Crystal	Space group	System	Method	Volume [Å³/atom]	lab value
MgAl2S4	R-3m	-	HSE06+D3(BJ)	19.7	MgAl2S4 (Pnma): volume = 19.10 Å³/atom (diffraction)
As4Se3	R-3m	at 1.5 GPa	HSE06+D3(BJ)	20.5	-
Cr3Si-type V3Pt	-	-	HISS	13.4	volume = 13.95 Å³/atom (diffraction)
MnRh2Al3	P4/mmm	-	HISS	13.7	-
Ir2CuAl	P4mm	-	DFT (LDA)	12.9	-
LaYCu2O2Te2	P4mm	-	MACE-MPA-0 (machine-learned potential)	19.7	-
Ca2ZnAl6	C2/m	-	DFT-PBEsol	19.7	-
CoPtAl2	Pmc2_1	-	PET-OMat-S (machine-learned potential)	14.0	-